Computed values

r2SCAN run on TiRu2Al2 in I4/mmm finished: ΔEf = -0.83 eV atom⁻¹
r2SCAN run on Nb₃Rh₄Sb₄ in No. 215 finished: magnetic moment per atom = 0.00 μB/atom
r2SCAN run on VFe₆Si₆ in No. 71 finished: shear modulus = 113 GPa, Young's modulus = 276 GPa
r2SCAN run on NaLiSiB₃ in No. 166 finished: volumetric mass density = 1.80 g/cm³, ΔE vs. competing phases = 27 meV per atom, atomization energy per atom = 4.49 eV atom⁻¹
r2SCAN run on Pt₃GaGe₅ in No. 31 finished: shear modulus = 50 GPa, Young's modulus = 131 GPa
the study of a defect (r2SCAN+rVV10, against HSE06's band edges) run on ordered GaTe₀.₅Se₀.₅ in No. 160, Hᵢ finished: ΔEf of the defect at midgap under optimal growth conditions for its formation = 1.47 eV
r2SCAN run on CrVS3 in P21/m finished: volume = 17.4 Å³/atom
r2SCAN run on (0001) ZnRe₂O₈ surface in No. 164 finished: VBM depth below vacuum = 9.20 eV
r2SCAN+rVV10 run on Cs₅KBa₃Ta₄O₁₆ in No. 38, non-spin-polarized finished: calculated bandgap = 1.75 eV
r2SCAN+rVV10 run on HgSn₄Se₄ in No. 12 finished: ΔEf = -0.38 eV atom⁻¹
r2SCAN run on CsRh28Te4 in P4/mmm finished: bulk modulus B0 = 68 GPa
r2SCAN run on Ti₁₃Nb₃As₁₂ in No. 146 finished: calculated bandgap = 0.00 eV
r2SCAN run on GeS in P42/mnm finished: volume = 20.9 Å³/atom; vs lab value: GeS (Pnma): volume = 20.54 Å³/atom (diffraction)
r2SCAN run on Ba₂SmGaS₅ in No. 46 finished: volumetric mass density = 4.79 g/cm³, ΔE vs. competing phases = 40 meV per atom
r2SCAN run on (001) NbIr₃Ga₂ surface in No. 12, slab: large finished: E_ads(H) from r2SCAN = -0.24 eV
r2SCAN+rVV10 run on FeTaW₆Se₁₆ in No. 38 finished: bulk modulus B0 = 48 GPa
r2SCAN+D4 run on HfSe₅ in No. 63 finished: magnetic moment per atom = 0.00 μB/atom
r2SCAN run on Sr₈Ca₈Y₇Ru₈AsO₄₈ in No. 1 finished: ΔEf = -2.63 eV atom⁻¹
r2SCAN run on CuSi in No. 71 finished: ΔEf = 0.08 eV atom⁻¹
r2SCAN run on (001) Fe₂Pt₃Al surface in No. 10 finished: E_vac − EF = 4.77 eV
OFR2 run on FeGa in P4/mmm finished: volume = 12.7 Å³/atom; vs lab value: FeGa (R-3m): volume = 13.33 Å³/atom (diffraction)
r2SCAN run on (010) Pb₃HfO₈ surface in No. 13, on: anion finished: H adsorption energy at an anion site = -2.02 eV
r2SCAN run on GeO₂ in No. 87 finished: volumetric mass density = 5.10 g/cm³, ΔE vs. competing phases = 67 meV per atom, atomization energy per atom = 4.94 eV atom⁻¹; vs lab value: GeO2 (phase not stated): density = 4.25 g/cm³; GeO2 (rutile, P42/mnm): cohesive energy = 340.9 kcal/mol, or 4.928 eV per atom
HSE06 run on TlLu₇Ge₄O₂₀ in No. 7 finished: calculated bandgap = 3.79 eV